With Meep, on r²SCAN with the gap of HSE06, we obtain for ordered Ga0.5Al0.5I2 (P212121) a wire grid polarizer contrast ratio at 193 nm of 42.7 dB and a pass-axis transmittance of the wire grid at 193 nm of 28 %. With r²SCAN, we obtain for Ca2Pd6C (Fm-3m) a magnetic moment of 0.00 μ_B/atom. With r²SCAN+rVV10, we obtain for FeHfTe (F-43m) a V/N of 18.0 Å³ per atom. Calculations on Li4ZnGa2 (R-3m) with r²SCAN yield a shear modulus of elasticity of 36 GPa and a modulus of elasticity of 84 GPa. Calculations on LaErSc2O6 (Pmc21) (temperature: 300) with HSE yield a largest principal value of the lattice thermal conductivity tensor at room temperature (HSE06, phonon BTE) of 2.38 W m-1 K-1, a Tr(κ_L)/3 of the isotope-pure crystal at room temperature from the phonon Boltzmann equation with HSE06 of 2.25 W m-1 K-1, a Γ_4ph/Γ_total of heat-carrying modes (300 K, BTE, HSE06) of 21.0 %, a thermal-conductivity-weighted median phonon mean free path at room temperature from HSE06 BTE calculations of 29.7 nm, an a-axis lattice thermal conductivity at room temperature (BTE, HSE06) of 1.98 W m-1 K-1 and a bb component of the lattice thermal conductivity tensor at room temperature (BTE with HSE06 force constants) of 2.37 W m-1 K-1. With r²SCAN, we obtain for LiC5 (Cmmm) a shear modulus of elasticity of 109 GPa and a modulus of elasticity of 263 GPa. With DD-r²SCANH with spin-orbit coupling, we obtain for RaSiO3 (P-1) an offset of the lowest direct gap above the band gap computed with DD-r²SCANH of 0.04 eV. With r²SCAN+rVV10, we obtain for BaPdP (P21/c) a formation energy per atom of -1.10 eV/atom. As measured, Cr3Ga (Pm-3n) has a formation enthalpy of -47.2 kJ/mol, or -0.1223 eV/atom (powder, 298 K, direct synthesis calorimetry). With r²SCAN, we obtain for Cr3Ga (Fm-3m) a formation energy per atom of -0.05 eV/atom. With r²SCAN+rVV10, we obtain for CaHf3S6 (I41/amd) a width of the photon-energy interval showing hyperbolic behaviour of 0.00 eV, a C*_ab of 17, a lightness L* of 45, a CIE a* of -1, a colour coordinate b* of -17 and a lowest plasma energy ħω_p over all polarisations of 2.52 eV. Calculations on w-BN (carriers: holes) with a model fitted to full electron-phonon transport (PBEsol, on bands fitted to HSE06's, with spin-orbit coupling) yield a maximum p-type power factor (direction-averaged, from a model fitted to full matrix elements) of 130 μW/(cm K²). Calculations on Cu3TiTa3O11 (Cc) with r²SCAN+U yield a shear modulus of elasticity of 70 GPa and a modulus of elasticity of 189 GPa. When MoS2 (P63/mmc) is measured, the volume is 17.86 Å³/atom (diffraction). Calculations on MoS2 (P63/mmc) with HSE06+D3 yield a V/N of 16.6 Å³ per atom. Calculations on Sb2Se (P-3m1) with r²SCAN+D4 yield a shear modulus of elasticity of 21 GPa and a modulus of elasticity of 52 GPa. With r²SCAN+rVV10, we obtain for wurtzite BeTe (P63mc) (temperature: 300) a κ_L,c(300 K) from DFT (r2SCAN) + phonon BTE of 61.53 W m-1 K-1. Calculations on Ca3WN3 (Cmcm) with r²SCAN (remark: the magnetic order is undecided) yield a maximum atomic magnetic moment μ_max of 0.03 Bohr magnetons, a spontaneous magnetization of 0.05 T and an abs(P(E_F)) of 23 %. With r²SCAN+D4, we obtain for Ac2HPO2 (Cm) a magnetic moment of 0.00 μ_B/atom. Experimentally, ZrN (Fm-3m) has a density of 7.32 g/cm³ (theoretical density). Calculations on ZrN (P63/mmc) with r²SCAN yield a crystallographic density D_x of 7.23 g/cm^3 and a density of states at the Fermi level of 0.099 per eV per atom. With r²SCAN+U, we obtain for Cu3GeTa3O11 (R-3c) (temperature: 300) a lattice thermal conductivity along the most conductive direction at room temperature (BTE, r2SCAN+U) of 2.30 W m-1 K-1, an average κ_L at room temperature without isotope scattering (r2SCAN+U, phonon BTE) of 2.19 W m-1 K-1, a Γ_4ph/Γ_total of heat-carrying phonons at room temperature (r2SCAN+U, BTE) of 23.0 %, a phonon mean free path at 50% cumulative lattice thermal conductivity at room temperature (BTE, r2SCAN+U) of 4.4 nm, an a-axis lattice thermal conductivity κ_lat at room temperature (r2SCAN+U, phonon BTE) of 2.12 W m-1 K-1 and a r2SCAN+U phonon thermal conductivity in the b direction at room temperature from the Boltzmann transport equation of 2.12 W m-1 K-1. With r²SCAN, we obtain for Zr2Si3 (I-4m2) a shear modulus of elasticity of 102 GPa and a modulus of elasticity of 244 GPa. Calculations on Sr3Fe2Nb4O11 (P4/mmm) with r²SCAN yield a V/N of 12.9 Å³ per atom. With Boltzmann equation in r²SCAN+U, we obtain for TlCuO (R-3c) (temperature: 300) a mean phonon Γ/ω (r2SCAN+U, 300 K) of 11.6 %. With r²SCAN, we obtain for the (221) surface of Cu3Zn (Pm-3m) a work function of 4.55 eV. Calculations on LuZn2Hf2F15 (P2/c) with PBE0 yield a formation energy per atom of -3.58 eV/atom.